Computed values

crystal  symmetry  theory  result  lab value
Ag3Mg2RuO6  C2/m  HSE06  calculated least direct gap 1.93 eV  -
SrLi$_2$GeO$_4$  P3$_1$21  HSE06  calculated least direct gap 5.79 eV; calculated band gap with spin-orbit coupling 5.79 eV  -
Ba2Mg(BO3)2  R-3m  GW (G₀W₀@r2SCAN)  calculated least direct gap 7.67 eV; quasiparticle weight at valence top 0.79; quasiparticle weight at conduction bottom 0.86; calculated band gap with spin-orbit coupling 7.67 eV; calculated least direct gap with spin-orbit coupling 7.67 eV  -
Mn$_2$V$_3$SbP$_6$O$_{24}$  P1  HSE06  calculated least direct gap 3.26 eV; calculated band gap with spin-orbit coupling 3.21 eV  -
cubic inverse perovskite Ca$_3$GeO  -  GW (G₀W₀@HSE06)  calculated least direct gap 0.90 eV; quasiparticle weight at valence top 0.74; quasiparticle weight at conduction bottom 0.74; calculated band gap with spin-orbit coupling 0.84 eV; calculated least direct gap with spin-orbit coupling 0.84 eV  Ca3GeO (Imma): optical gap = 0.8 eV (from a Tauc plot for a direct gap, at room temperature, by diffuse reflectance, on a pressed powder)
InCe$_2$Rb$_3$Se$_6$  C2/m  HSE06  calculated least direct gap 2.34 eV  -
gamma-MnO$_2$H  P2$_1$/c  GW (G₀W₀@r2SCAN)  calculated least direct gap 2.72 eV; calculated band gap with spin-orbit coupling 2.72 eV; quasiparticle weight at valence top 0.69; quasiparticle weight at conduction bottom 0.69  -
monoclinic Cl1 N3 Pb1  P21/m  HSE06  calculated least direct gap 3.84 eV; calculated band gap with spin-orbit coupling 3.16 eV; calculated least direct gap with spin-orbit coupling 3.48 eV  -
CdCs$_4$Sb$_2$  R$\bar{3}$m  HSE06  calculated least direct gap 1.60 eV; calculated band gap with spin-orbit coupling 1.33 eV; calculated least direct gap with spin-orbit coupling 1.43 eV  -
BeZnSe$_2$  Pna2$_1$  GW (G₀W₀@r2SCAN)  calculated least direct gap 4.12 eV; quasiparticle weight at valence top 0.80; quasiparticle weight at conduction bottom 0.81; calculated band gap with spin-orbit coupling 4.00 eV; calculated least direct gap with spin-orbit coupling 4.00 eV  -
NbNaRb$_2$Se$_4$  Fddd  HSE06  calculated least direct gap 2.76 eV; calculated band gap with spin-orbit coupling 2.75 eV  -
MgNiAl4O8  R3m  HSE06  calculated least direct gap 5.17 eV  -
VNa$_2$PN$_4$  I$\bar{4}$  r²SCAN  calculated least direct gap 2.31 eV  -
Y$_5$FrS$_8$  C2/m  r2SCAN+rVV10  calculated least direct gap 2.66 eV; calculated band gap with spin-orbit coupling 2.51 eV; calculated least direct gap with spin-orbit coupling 2.65 eV  -
NiZnAgF$_6$  C2/c  r2SCAN+U  calculated least direct gap 0.66 eV  -
SnNa$_2$H$_2$F$_8$  C2/m  HSE06  calculated least direct gap 7.85 eV; calculated band gap with spin-orbit coupling 7.80 eV; calculated least direct gap with spin-orbit coupling 7.85 eV  -